{"compound": "tetragonal ScHf2Pt9", "space_group": "No. 123", "system": "Y-on-Hf substitution (Y_Hf), 1 in 8", "method": "DFT-r2SCAN", "cell length a [angstrom]": 4.004, "c-axis lattice parameter [angstrom]": 12.01, "average bond length at the dopant site (12 nearest neighbors) [angstrom]": 2.879, "lattice volume change on a per-atom basis [%]": 0.529}
{"compound": "MnTa2S4Se2", "space_group": "P3m1", "system": "Zr substituting for Ta (site 1 of 2), 1 in 8", "method": "r2SCAN+rVV10", "remark": "not the ground state", "cell length a [angstrom]": 3.375, "c-axis lattice parameter [angstrom]": 18.96, "average bond length at the dopant site (6 nearest neighbors) [angstrom]": 2.549, "lattice volume change on a per-atom basis [%]": 1.355}
{"compound": "cubic Ca3PBr3", "space_group": "No. 221", "system": "Cu-on-Ca substitution (Cu_Ca), 4.76% Cu", "method": "DFT-r2SCAN", "cell length a [angstrom]": 5.865, "lattice volume change on a per-atom basis [%]": -0.007}
{"compound": "hexagonal BaZnSi", "space_group": "No. 194", "system": "Ga-on-Si substitution (Ga_Si), 25% Ga", "method": "DFT-r2SCAN", "cell length a [angstrom]": 4.367, "c-axis lattice parameter [angstrom]": 9.927, "average bond length at the dopant site (3 nearest neighbors) [angstrom]": 2.521, "lattice volume change on a per-atom basis [%]": 1.597}
{"compound": "orthorhombic BeZn4Se3Te2", "space_group": "No. 44", "method": "DFT-r2SCAN", "cell length a [angstrom]": 4.063, "cell parameter along the b axis [angstrom]": 4.074, "c-axis lattice parameter [angstrom]": 28.77}
{"compound": "monoclinic Hf3WAl8", "space_group": "No. 8", "method": "DFT-r2SCAN", "cell length a [angstrom]": 8.968, "cell parameter along the b axis [angstrom]": 5.178, "c-axis lattice parameter [angstrom]": 8.987}
{"compound": "orthorhombic Co3Ga2Ge", "space_group": "No. 65", "method": "DFT-PBEsol", "cell length a [angstrom]": 4.032, "cell parameter along the b axis [angstrom]": 12.12, "c-axis lattice parameter [angstrom]": 2.847}
{"compound": "YHBrI", "space_group": "R3m", "method": "HSE06+D3", "cell length a [angstrom]": 3.898, "c-axis lattice parameter [angstrom]": 22.68, "D_calc [g/cm3]": 4.954, "mean nearest-neighbour (NN) spacing [angstrom]": 2.625, "average layer-to-layer distance [angstrom]": 7.560}
{"compound": "RuRh2Pt", "space_group": "I-4m2", "method": "DFT-r2SCAN", "cell length a [angstrom]": 3.816, "c-axis lattice parameter [angstrom]": 7.703}
{"compound": "Ag2V4O11", "space_group": "P-1", "system": "Zr substituting for V (site 2 of 2), 1 in 8", "method": "DFT-HSE06", "remark": "doubtful: the cells may differ in a second way, such as a distortion that only some of them made, so their differences needn't come from the stated change", "cell length a [angstrom]": 16.09, "cell parameter along the b axis [angstrom]": 3.458, "c-axis lattice parameter [angstrom]": 10.14, "lattice volume change on a per-atom basis [%]": 6.367}
{"compound": "monoclinic Ti7C2N5", "space_group": "No. 12", "system": "P-on-N substitution (P_N) (site 2 of 3), 10% P", "method": "DFT-r2SCAN", "cell length a [angstrom]": 10.14, "cell parameter along the b axis [angstrom]": 3.060, "c-axis lattice parameter [angstrom]": 9.182, "average bond length at the dopant site (6 nearest neighbors) [angstrom]": 2.317, "lattice volume change on a per-atom basis [%]": 4.276}
{"compound": "monoclinic Sn8Ge3Si5", "space_group": "No. 6", "method": "DFT-r2SCAN", "cell length a [angstrom]": 8.584, "cell parameter along the b axis [angstrom]": 4.244, "c-axis lattice parameter [angstrom]": 12.82}
{"compound": "Sn6GeSi5", "space_group": "Pm", "method": "DFT-r2SCAN", "cell length a [angstrom]": 7.387, "cell parameter along the b axis [angstrom]": 4.253, "c-axis lattice parameter [angstrom]": 10.45}
{"compound": "trigonal GaAl5", "space_group": "No. 164", "method": "DFT-r2SCAN", "cell length a [angstrom]": 2.831, "c-axis lattice parameter [angstrom]": 13.87, "D_calc [g/cm3]": 3.530, "mean nearest-neighbour (NN) spacing [angstrom]": 2.824, "smallest interatomic separation [angstrom]": 2.821}
{"compound": "La3Sn4Bi", "space_group": "I4/mcm", "system": "Pb substituting for Sn, 1 in 16", "method": "DFT-r2SCAN", "cell length a [angstrom]": 8.789, "c-axis lattice parameter [angstrom]": 12.67, "average bond length at the dopant site (9 nearest neighbors) [angstrom]": 3.385, "lattice volume change on a per-atom basis [%]": 0.300}
{"compound": "trirutile MgBi2O6", "system": "Sb-on-Bi substitution (Sb_Bi), 12.5% Sb", "method": "DFT-HSE06", "cell length a [angstrom]": 4.810, "c-axis lattice parameter [angstrom]": 9.627, "average bond length at the dopant site (6 nearest neighbors) [angstrom]": 1.999, "lattice volume change on a per-atom basis [%]": -1.445}
{"compound": "trigonal Pt2In3", "space_group": "No. 164", "system": "Y-on-In substitution (Y_In) (11-fold site), 1 in 18", "method": "DFT-r2SCAN", "cell length a [angstrom]": 4.574, "c-axis lattice parameter [angstrom]": 5.639, "average bond length at the dopant site (11 nearest neighbors) [angstrom]": 3.072, "lattice volume change on a per-atom basis [%]": 1.240}
{"compound": "hexagonal AuIn", "space_group": "No. 194", "system": "Pb-on-In substitution (Pb_In), 1 in 16", "method": "DFT-r2SCAN", "cell length a [angstrom]": 4.296, "c-axis lattice parameter [angstrom]": 5.637, "average bond length at the dopant site (6 nearest neighbors) [angstrom]": 2.927, "lattice volume change on a per-atom basis [%]": 0.710}
{"compound": "monoclinic Ba2N2At", "space_group": "No. 15", "method": "DFT-r2SCAN", "cell length a [angstrom]": 17.20, "cell parameter along the b axis [angstrom]": 4.480, "c-axis lattice parameter [angstrom]": 7.444, "D_calc [g/cm3]": 6.036, "mean nearest-neighbour (NN) spacing [angstrom]": 2.276, "interaxial angle β in the conventional cell [deg]": 100.4}
{"compound": "monoclinic ZnMoO4", "method": "DFT-HSE06", "cell length a [angstrom]": 4.700, "cell parameter along the b axis [angstrom]": 5.781, "c-axis lattice parameter [angstrom]": 4.855, "interaxial angle β in the conventional cell [deg]": 90.51, "measured": "a = 4.698, b = 5.738, c = 4.896 Å (single crystal, 293 K, single-crystal X-ray diffraction, on the paper's own axes)"}
{"compound": "monoclinic LaThPt4Si4", "space_group": "No. 12", "system": "Ga-on-Si substitution (Ga_Si) (site 2 of 2), 1 in 12", "method": "DFT-r2SCAN", "cell length a [angstrom]": 5.961, "cell parameter along the b axis [angstrom]": 9.875, "c-axis lattice parameter [angstrom]": 6.234, "average bond length at the dopant site (5 nearest neighbors) [angstrom]": 2.649, "lattice volume change on a per-atom basis [%]": 1.175}
{"compound": "ilmenite-type NiTiO3", "system": "Te-on-Ti substitution (Te_Ti), 1 in 8", "method": "DFT-HSE06", "remark": "not the ground state", "cell length a [angstrom]": 5.090, "c-axis lattice parameter [angstrom]": 13.73, "average bond length at the dopant site (6 nearest neighbors) [angstrom]": 2.122, "lattice volume change on a per-atom basis [%]": 2.300}
{"compound": "AgZnPO4", "space_group": "I-4", "system": "Si substituting for P, 1 in 5", "method": "DFT-r2SCAN", "cell length a [angstrom]": 5.148, "c-axis lattice parameter [angstrom]": 7.408, "average bond length at the dopant site (4 nearest neighbors) [angstrom]": 1.631, "lattice volume change on a per-atom basis [%]": -1.111}
{"compound": "orthorhombic InGaNAs", "space_group": "No. 26", "system": "Si-on-N substitution (Si_N), 1 in 8", "method": "DFT-r2SCAN", "cell length a [angstrom]": 3.857, "cell parameter along the b axis [angstrom]": 6.586, "c-axis lattice parameter [angstrom]": 6.116, "average bond length at the dopant site (4 nearest neighbors) [angstrom]": 2.452, "lattice volume change on a per-atom basis [%]": 3.999}
{"compound": "Rh2Al5", "space_group": "P63/mmc", "system": "Pd substituting for Al (next to 8 Al and 4 Rh), 1 in 20", "method": "DFT-r2SCAN", "cell length a [angstrom]": 7.824, "c-axis lattice parameter [angstrom]": 7.969, "average bond length at the dopant site (12 nearest neighbors) [angstrom]": 2.790, "lattice volume change on a per-atom basis [%]": -0.085}
{"compound": "monoclinic InAl5N5As", "space_group": "No. 8", "method": "DFT-r2SCAN", "cell length a [angstrom]": 11.90, "cell parameter along the b axis [angstrom]": 3.314, "c-axis lattice parameter [angstrom]": 8.097, "D_calc [g/cm3]": 4.288, "mean nearest-neighbour (NN) spacing [angstrom]": 1.942, "avg. distance from In to its 4 NNs [angstrom]": 2.219}
{"compound": "orthorhombic Ir3Co", "space_group": "No. 44", "method": "DFT-PBEsol", "cell length a [angstrom]": 2.692, "cell parameter along the b axis [angstrom]": 8.556, "c-axis lattice parameter [angstrom]": 4.637, "D_calc [g/cm3]": 19.76, "mean nearest-neighbour (NN) spacing [angstrom]": 2.634, "smallest interatomic separation [angstrom]": 2.634}
{"compound": "trigonal Zr3W3Al2C4", "space_group": "No. 156", "system": "Ta-on-Zr substitution (Ta_Zr) (site 2 of 3), 1 in 12", "method": "DFT-r2SCAN", "cell length a [angstrom]": 3.137, "c-axis lattice parameter [angstrom]": 19.16, "average bond length at the dopant site (6 nearest neighbors) [angstrom]": 2.253, "lattice volume change on a per-atom basis [%]": -0.710}
{"compound": "tetragonal BaAg6P2", "space_group": "No. 123", "system": "La-on-Ba substitution (La_Ba), 1 in 4", "method": "DFT-r2SCAN", "cell length a [angstrom]": 4.280, "c-axis lattice parameter [angstrom]": 9.507, "average bond length at the dopant site (16 nearest neighbors) [angstrom]": 3.339, "lattice volume change on a per-atom basis [%]": -4.437}
{"compound": "Y6MnSn2", "space_group": "P-62m", "method": "DFT-r2SCAN", "cell length a [angstrom]": 8.292, "c-axis lattice parameter [angstrom]": 4.332, "D_calc [g/cm3]": 5.316, "mean nearest-neighbour (NN) spacing [angstrom]": 3.140, "smallest interatomic separation [angstrom]": 2.985}
{"compound": "orthorhombic Pt5ZnAl2", "space_group": "No. 65", "method": "DFT-r2SCAN", "cell length a [angstrom]": 7.348, "cell parameter along the b axis [angstrom]": 7.988, "c-axis lattice parameter [angstrom]": 3.947}
{"compound": "triclinic Y8ZnAl2", "space_group": "No. 2", "method": "DFT-r2SCAN", "cell length a [angstrom]": 5.087, "cell parameter along the b axis [angstrom]": 6.738, "c-axis lattice parameter [angstrom]": 9.599}